Calculated properties

When Na$_2$Pb$_2$S$_6$U [C2/m] is calculated with HSE06, the calculated smallest direct gap is 1.89 eV, the calculated E$_{gap}$ with SO coupling is 1.64 eV and the calculated E$_g$^dir (with SOC) is 1.64 eV.

We ran HSE06 on In$_2$O$_5$Sn [Cmcm] and found that its calculated smallest direct gap is 3.04 eV, its calculated E$_{gap}$ with SO coupling is 2.92 eV and its calculated E$_g$^dir (with SOC) is 3.04 eV.

We ran HSE06 on LaSe$_4$V [P$\bar{1}$] and found that its calculated smallest direct gap is 1.87 eV and its calculated E$_{gap}$ with SO coupling is 1.77 eV.

We ran HSE06 on Cl$_6$CuS$_2$ [P$\bar{1}$] and found that its calculated smallest direct gap is 2.15 eV.

When CsRb4H5 [Immm] is calculated with HSE06, the calculated smallest direct gap is 3.61 eV and the calculated E$_{gap}$ with SO coupling is 3.61 eV.

We ran HSE06 on Se$_2$Te [P$\bar{3}$m1] and found that its calculated smallest direct gap is 0.33 eV, its calculated E$_{gap}$ with SO coupling is 0.13 eV and its calculated E$_g$^dir (with SOC) is 0.13 eV.

When CdNaO$_4$P [Pnma] is calculated with HSE06, the calculated smallest direct gap is 4.90 eV and the calculated E$_{gap}$ with SO coupling is 4.89 eV.

When FrGaH$_3$ [C2/m] is calculated with HSE06, the calculated smallest direct gap is 3.84 eV, the calculated E$_{gap}$ with SO coupling is 3.75 eV and the calculated E$_g$^dir (with SOC) is 3.83 eV.

When Zr3TeBr7 [P3m1] is calculated with HSE06, the calculated smallest direct gap is 1.31 eV and the calculated E$_{gap}$ with SO coupling is 1.15 eV.

We ran HSE06 on Pb2CrTaO6 [Fm-3m] and found that its calculated smallest direct gap is 3.65 eV and its calculated E$_{gap}$ with SO coupling is 3.30 eV.

When Cs2CaF4 [I4/mmm] is calculated with HSE06, the calculated smallest direct gap is 8.35 eV and the calculated E$_{gap}$ with SO coupling is 8.18 eV.

When CrVO2Br2 [Pmm2] is calculated with HSE06, the calculated smallest direct gap is 2.48 eV.

When Eu$_2$H$_8$Th [Immm] is calculated with HSE06, the calculated smallest direct gap is 1.25 eV.

We ran HSE06 on melilite-type Ba$_2$CoO$_7$Si$_2$ and found that its calculated smallest direct gap is 4.80 eV.

When AgS$_3$SrY [P2$_1$/m] is calculated with HSE06, the calculated smallest direct gap is 1.99 eV and the calculated E$_{gap}$ with SO coupling is 1.96 eV.

We ran HSE06 on C7H8CuIN2O [P-1] and found that its calculated smallest direct gap is 2.84 eV, its calculated E$_{gap}$ with SO coupling is 2.75 eV and its calculated E$_g$^dir (with SOC) is 2.79 eV.

We ran r2SCAN+rVV10 on Bi$_2$Te$_3$ [C2/m] and found that its calculated smallest direct gap is 0.49 eV and its calculated E$_{gap}$ with SO coupling is 0.00 eV. In the lab, Bi2Te3 (R-3m) shows a smallest direct gap of 0.18 eV. In the lab, Bi2Te3 (rhombohedral tetradymite, R-3m) shows a band gap of 0.13 eV (earlier experiments).

When AgBr$_4$Np [P2/m] is calculated with r2SCAN+rVV10, the calculated smallest direct gap is 1.78 eV and the calculated E$_{gap}$ with SO coupling is 1.54 eV.

We ran HSE06 on AsNbO$_4$ [P$\bar{1}$] and found that its calculated smallest direct gap is 4.06 eV and its calculated E$_{gap}$ with SO coupling is 3.80 eV.

We ran r2SCAN+rVV10 on PdRbS$_3$U [Cmcm] and found that its calculated smallest direct gap is 0.56 eV and its calculated E$_{gap}$ with SO coupling is 0.32 eV.

We ran r2SCAN on CuLuPbSSe$_2$ [Cmcm] and found that its calculated smallest direct gap is 1.88 eV and its calculated E$_{gap}$ with SO coupling is 1.26 eV.

When Ge$_2$O$_6$SnZn [C2/c] is calculated with HSE06, the calculated smallest direct gap is 3.43 eV, the calculated E$_{gap}$ with SO coupling is 3.32 eV and the calculated E$_g$^dir (with SOC) is 3.42 eV.

We ran HSE06 on HgS [P4$_2$/mnm] and found that its calculated smallest direct gap is 0.55 eV, its calculated E$_{gap}$ with SO coupling is 0.54 eV and its calculated E$_g$^dir (with SOC) is 0.54 eV. Experimentally, HgS (P3121) has a band gap of 2.1 eV (red form). Experimentally, HgS (α (cinnabar, hexagonal), P3121) has a band gap of 2.0 eV.

We ran HSE06 on Mo$_3$S$_4$Se$_2$ [P$\bar{6}$m2] and found that its calculated smallest direct gap is 1.21 eV and its calculated E$_{gap}$ with SO coupling is 1.19 eV.